First-principles data

Task: estimate the r²SCAN+rVV10 result for ordered Mg0.25Zn0.75S (P-43m).
Answer: ΔHf -1.13 eV atom⁻¹

Q: What does r²SCAN+U give for the (100) Ba4FeNbO8 surface (P21/c)?
A: The E_surf is 0.62 J/m².

Task: estimate the HSE result for lithium hexahydridoplatinate(IV) (Li2PtH6) (Fm-3m).
Answer: computed minimum vertical gap between the valence and conduction bands 5.63 eV

Task: estimate the r²SCAN+U result for 4H-strontium manganese trioxide (P63/mmc).
Answer: bulk elastic modulus 140 GPa
As measured, SrMnO3 (P63/mmc) has a bulk modulus of 115.6 GPa (4-layer polytype, powder, synchrotron XRD in diamond anvil cell).

Q: What does r²SCAN+rVV10 give for the (101) Hf15SiO32 surface (P1) (another cut of the same face)?
A: The E_surf is 1.52 J/m².

Q: What does derived from r²SCAN and from the RPA on formation and cohesion (on r²SCAN's orbitals) give for HfSi2 (P6422)?
A: The absolute difference between the RPA and DFT formation energies is 0.06 eV atom⁻¹.

Task: estimate the r²SCAN result for Sc5PS4 (Immm).
Answer: ΔHf -2.06 eV atom⁻¹

Q: What does r²SCAN give for Ti3GeO8 (Cmmm)?
A: The V/N is 10.1 Å^3/atom.